Compound, Symmetry, Case, experimental value, Theory, Remark, Average volume per atom [Å³/atom]
In4Si3O12, I-43d, -, -, LDA, -, 11.9
AuIn2Sn2, Aea2, +4.5% biaxial strain in the (001) plane, -, MACE-MPA-0 (machine-learned potential), -, 26.5
vacancy-ordered double perovskite Cs2TeCl6, -, -, volume 31.69 Å³/atom (diffraction), CHGNet 0.3.0 (machine-learned potential), -, 35.5
In3Al3N4P2, "P3m1, #156", at 3 GPa, -, MACE-MPA-0 (machine-learned potential), -, 15.6
Pd2Ni2GeSi3, "Pm, #6", -, -, MACE-MPA-0 (machine-learned potential), -, 13.8
zinc-blende GaAs, F-43m, -, volume 22.59 Å³/atom (diffraction), TPSS, -, 23.3
Ir2Ni2SiGe3, Pm, -, -, PBEsol, -, 14.0
Janus SnSSe, "P3m1, #156", at 1 GPa, -, PET-OMAD-S+D3(BJ) (machine-learned potential), -, 21.7
LiNbO3-type LiTaO3, -, -, "volume 10.57 Å³/atom (293 K, diffraction)", PBEsol, -, 10.5
Cs2CaH2Cl2, "P4/mmm, #123", -, -, LDA, -, 27.8
GaAlBi2, "P-4m2, #115", +2% uniaxial strain along [001], -, RPBE, -, 34.7
CoNiO2, P2/m, -, -, SevenNet-l3i5 (machine-learned potential), doubtful: it relaxed to a cell whose proportions differ from the given one's by over 8%, 9.6
zinc-blende BP, "F-43m, #216", +1.2% biaxial strain in the (110) plane, unstrained BP (F-43m): volume 11.68 Å³/atom (diffraction), PBEsol, -, 11.8
LiMnAs, P4/nmm, -, -, SevenNet-l3i5 (machine-learned potential), -, 14.7
CdHgSSe, "R3m, #160", -, -, PET-OMAD-S (machine-learned potential), -, 26.7
Al2WMo, "C2/m, #12", -, -, PBEsol, -, 15.0
Ru4GeSi3, R3, -, -, PET-OMat-S (machine-learned potential), -, 13.6
Ge3SiO8, "C2/m, #12", -1.6% uniaxial strain along [100], -, rigid-ion Morse (force field), -, 9.1
Sn2Si3Ge5, Imm2, -1.5% uniaxial strain along [010], -, SevenNet-0 (machine-learned potential), -, 24.5
Ho3Co2Si7, Amm2, -, -, PBE, -, 16.4
CaTiO2F2, "R3m, #160", -, -, revPBE, -, 12.2
tetragonal GeO2, -, -, volume 9.20 Å³/atom (diffraction), PBEsol, -, 9.7
Li2Cr3TeO8, "R-3m, #166", +0.75% biaxial strain in the (10-10) plane, -, PET-OMat-S (machine-learned potential), -, 11.5
cubic LaTiO3, "Pm-3m, #221", +1.2% biaxial strain in the (001) plane, unstrained LaTiO3 (Pm-3m): volume 12.05 Å³/atom (diffraction), PET-MAD-S 1.6 (machine-learned potential), -, 12.3